DFT results

With DFT-HSE06, we obtain for CaSb2O4 (C2/m) a calculated least direct gap of 4.02 eV.
Calculations on orthorhombic perovskite barium zirconium sulfide with DFT-HSE06 yield a calculated least direct gap of 1.82 eV. Experimentally, it has a band gap of 1.94 eV (powder).
With DFT-HSE06, we obtain for ScAgO2 (P6_3/mmc) a calculated least direct gap of 4.24 eV.
With r²SCAN+rVV10, we obtain for TlZnMoO5H (P2_1) a calculated least direct gap of 3.64 eV.